First-principles data

C15 TiCo₂ was studied in PET-MAD-S 1.6 (machine-learned potential), where its cell volume per atom equals 12 Å3/atom. In experiments on it, the volume is 12.55 Å³/atom (diffraction).
Within HISS, SrSb₂ in P2₁/m is found to have a cell volume per atom of 32 Å3/atom.
Within HISS+SOC, titanium monosulfide in P6̄m2 is found to have a cell volume per atom of 14 Å3/atom. When TiS (R-3m) is measured, the volume is 14.86 Å³/atom (diffraction).
Within PET-OMat-S (machine-learned potential), Zr₂CN in I4₁/amd is found to have a cell volume per atom of 13 Å3/atom.
Within HSE06, CdGeTeO₆ in P312 is found to have a cell volume per atom of 12 Å3/atom.
Within LDA, V2Al3 in P4/m is found to have a cell volume per atom of 14 Å3/atom.
Within PBEsol, scandium antimonide in P6₃/mmc is found to have a cell volume per atom of 30 Å3/atom. Measurements on ScSb (Fm-3m) find a volume of 24.87 Å³/atom (diffraction).
Within HSE06, Ag2ZnSiSe3S in P1 is found to have a cell volume per atom of 23 Å3/atom.
Within r2SCAN, cubic Hf3N4 in I-43d is found to have a cell volume per atom of 11 Å3/atom. When Hf3N4 (I-43d) is measured, the volume is 10.75 Å³/atom (diffraction).
HgBe₃S₃Se in R3m was studied in MACE-MPA-0 (machine-learned potential), where its cell volume per atom equals 18 Å3/atom.
Mg₂V₂Zr in I4/mmm was studied in PBEsol (remark: not the ground state; doubtful), where its cell volume per atom equals 18 Å3/atom.
Within HSE06, Ca₃NBi in P6₃/mmc is found to have a cell volume per atom of 25 Å3/atom. Experiment gives Ca3NBi (Pm-3m) a volume of 23.36 Å³/atom (diffraction).
PtNiSi in P3m1 (+1.2% [11̄00] uniaxial strain) was studied in MACE-MPA-0 (machine-learned potential), where its cell volume per atom equals 14 Å3/atom.
Ti₄Ir₃RhSb₄ in P4̄3m was studied in r2SCAN, where its cell volume per atom equals 19 Å3/atom.
Within r2SCAN+D3(BJ)-ATM, SrLaAg2Ga2 in P-3m1 (-1.2% uniaxial strain along [11-20]) is found to have a cell volume per atom of 25 Å3/atom.
Within LDA, Ga₅P₃As₂ in C2 is found to have a cell volume per atom of 21 Å3/atom.
Within vdW-DF3-opt2, Mg₂STe in I4̄2d is found to have a cell volume per atom of 28 Å3/atom.
Within r2SCAN, lanthanum tungsten nitride in P2₁/m is found to have a cell volume per atom of 17 Å3/atom.
Within mBEEF, MgCdSi2S6 in R3 is found to have a cell volume per atom of 18 Å3/atom.
Within HSE06, Y₃Lu₃Al₂O₂ in Fmmm is found to have a cell volume per atom of 20 Å3/atom.
LaRhNiGa₂ in I4̄m2 was studied in HSE06, where its cell volume per atom equals 18 Å3/atom.
Within PBEsol, Rb₂PtSe₂ in Immm (under biaxial strain of +1.2% in the (100) plane) is found to have a cell volume per atom of 29 Å3/atom.
Within EAM (force field), Pd₄PtAg₄ in I4/mmm (+1% [001] uniaxial strain) is found to have a cell volume per atom of 16 Å3/atom.
Ba2CdH6 in Fm-3m was studied in vdW-DF3-opt2, where its cell volume per atom equals 15 Å3/atom.